First-principles data

## copper mercury lead telluride (Cu2HgPbTe4) (space group I-42m, #121)
r2SCAN results
volume: 31.2 Å³ per atom

## KNi2Se2 (space group I4/mmm), at 12 GPa
HSE06 results
density of states within about 0.2 eV of the Fermi level: 0.548 states/eV per atom

## hafnium nickel silicide (HfNi2Si3) (space group P-4m2, #115)
r2SCAN results
remark: without LO-TO splitting
top optical phonon: 377 cm⁻¹

## Sr6S5Te (space group C2/m, #12)
r2SCAN results
lowest optical phonon at the zone centre (negative if imaginary): 80.50 cm⁻¹

## YLaCN2O2 (space group P3m1, #156), external pressure of 10 GPa
HISS+SOC results
lowest optical phonon at the zone centre (negative if imaginary): 107.0 cm⁻¹

## HfNb3V2N6 (space group P3m1)
r2SCAN results
resistivity from phonons at 300 K (in the basal plane): 30.86 μΩ cm
resistivity from phonons at 300 K (along c): 69.48 μΩ cm
electron-phonon coupling constant λ: 0.266
electrons' mean free path at 300 K: 6.986 nm

## VRuCu2 intermetallic (space group P4/mmm, #123)
MACE-MPA-0 (machine-learned potential) results
energy of formation: 0.03 eV per atom

## YSn intermetallic (space group Cmcm, #63)
PBEsol results
density of states within about 0.2 eV of the Fermi level: 0.548 states/eV per atom
mean Fermi velocity: 4.574 10⁵ m/s

## titanium nitride (Ti4N3) (space group I4/mmm, #139)
PBEsol results
bulk modulus: 250 GPa

## rubidium potassium thallium chloride (Rb2KTlCl4) (space group P2/m, #10), at the lattice parameters of Rb2KTlBr4
PBEsol results
mean electronic relative permittivity: 2.610
long-wavelength refractive index (mean over directions): 1.615
lowest optical phonon at the zone centre (negative if imaginary): 11.34 cm⁻¹

## yttrium zirconium fluoride (YZrF6) (space group Fm-3m, #225), uniaxial strain ∥ [110]: +1.5%
PBEsol results
remark: without LO-TO splitting
top optical phonon: 534 cm⁻¹

## Hf3NbRu2 intermetallic (space group I-4m2, #119)
PBEsol results
transverse speed of sound in a polycrystal: 2.426 km/s
elastic Debye temperature: 310.9 K

## ZrAg2In intermetallic (space group F-43m, #216)
HSE06 results
computed band gap: 0.00 eV

## γ′-Co3Ti, (111) plane strained biaxially by -1.2%
PBEsol+DMFT results
largest lasting moment of a d shell in the paramagnet: 0.336 μB
largest instantaneous moment of a d shell: 1.616 μB
mass enhancement of the quasiparticles: 1.639

## NbTaAl10 intermetallic (space group P312, #149)
HSE06 results
computed band gap: 0.00 eV

## CoNi3Mn2 intermetallic (space group P2/m, #10), at the lattice parameters of CoNi3Al2
PBEsol results
remark: without LO-TO splitting
top optical phonon: 292 cm⁻¹

## Nb2Ta2CN (space group Pm, #6), at the lattice parameters of Ta2V2CN
r2SCAN results
resistivity at 300 K: 12.1 μΩ cm

## gallium aluminum nitride (GaAl2N3) (space group P3m1, #156)
r2SCAN results
volume: 10.7 Å³ per atom

## potassium rubidium bismuth fluoride (K2RbBiF6) (space group R3, #146), (11-20) plane strained biaxially by +1%
r2SCAN results
lowest optical phonon at the zone centre (negative if imaginary): 79.16 cm⁻¹
mean electronic relative permittivity: 2.102
long-wavelength refractive index (mean over directions): 1.450

## calcium aluminum sulfide (CaAl2S4) (space group P-42m, #111)
PBEsol results
remark: doubtful
hole mass (harmonic mean over directions): 1.102 m_e

## Cu3Au-type MgPt3
HSE06 results
volume: 15.0 Å³ per atom
observed: MgPt3 (P4/mmm): volume = 14.00 Å³/atom (diffraction)

## Mo3S4Se2 (space group Cm)
PBEsol+DMFT results
largest lasting moment of a d shell in the paramagnet: 0.161 μB
largest instantaneous moment of a d shell: 1.774 μB
mass enhancement of the quasiparticles: 1.139

## ruthenium silicide (RuSi2) (space group P4/mmm, #123)
SevenNet-l3i5 (machine-learned potential) results
volume: 14.6 Å³ per atom

## Pt2Cu5Ni (space group I4/mmm)
WC results
computed band gap: 0.00 eV